Computed values

Within Tersoff (force field), β-tridymite SiO2 in P63/mmc (-2% uniaxial strain along [1-100]) is found to have an energy relative to the unstrained structure of 1.740 meV atom⁻¹ and a uniaxial stress (tension positive) of -1.570 GPa.

cubic perovskite CsHgF3 in Pm-3m (+2.4% biaxial strain in the (001) plane) was studied in DFT-PBE, where its volume equals 21.3 Å³/atom. In experiments on unstrained CsHgF3 (Pm-3m), the volume is 19.09 Å³/atom (diffraction).

monoclinic ZnWO$_{4}$ (+2% strain along [010], no Poisson relaxation) was studied in DFT-PBE, where its average nearest-neighbor distance equals 1.895 angstrom, its shortest Zn nearest-neighbour distance equals 2.075 angstrom and its distance from zinc to the furthest atom in its first coordination sphere equals 2.335 angstrom.

FeCo8Ni in P3m1 was studied in PET-OMat-S (machine-learned potential), where its bulk modulus B$_{0}$ equals 136 GPa.

Within PBE+D3(BJ), 2H-WSe2 in P63/mmc is found to have a minimum optical phonon frequency ω$_{min}$ at the Γ point (imaginary modes negative) of 26.55 cm-1 and an average ε$_{∞}$ of 13.08.

Within PBE+D3(BJ), CdB2I8 in #164 (on the lattice of ZnB2I8) is found to have an average nearest-neighbor distance of 2.304 angstrom and a mean distance d$_{avg}$ of the 6 nearest atoms from the Cd site of 3.015 angstrom.

Within PBE+D3(BJ), trigonal TiS$_{2}$ in P$\bar{3}$m1 ((0001) biaxial strain, ε = -1.2%) (remark: without LO-TO splitting) is found to have a maximum zone-center phonon frequency (no LO-TO splitting) of 394 cm-1.

Within MACE-MPA-0 (machine-learned potential), monoclinic Sc$_{2}$TaNbO$_{8}$ in C2 (remark: without LO-TO splitting) is found to have a maximum zone-center phonon frequency (no LO-TO splitting) of 785 cm-1.

Within DFT-HSE06, tetragonal Bi$_{2}$Mn$_{2}$O$_{3}$Se$_{2}$ in I4/mmm (+1% axial strain in the [100] direction) (remark: not the ground state) is found to have a largest local magnetic moment (spin contribution) of 3.998 Bohr magnetons.

Within DFT (LDA), trigonal CdZn$_{3}$S$_{4}$ in P3m1 ((10$\bar{1}$0) biaxial strain, ε = +1.5%) is found to have an energy relative to the unstrained structure of 3.606 meV atom⁻¹ and an average in-plane stress (σ$_{xx}$ + σ$_{yy}$)/2 (tensile > 0) of 1.891 GPa.

high-temperature clinoenstatite (MgSiO3) in C2/c (-0.5% uniaxial strain along [100]) was studied in rigid-ion Morse (force field), where its energy relative to the unstrained structure equals 0.113 meV atom⁻¹ and its uniaxial stress (tension positive) equals -0.693 GPa.

orthorhombic Zr$_{2}$Nb$_{3}$CN$_{4}$ in Immm was studied in DFT-PBEsol, where its volume equals 11.1 Å³/atom.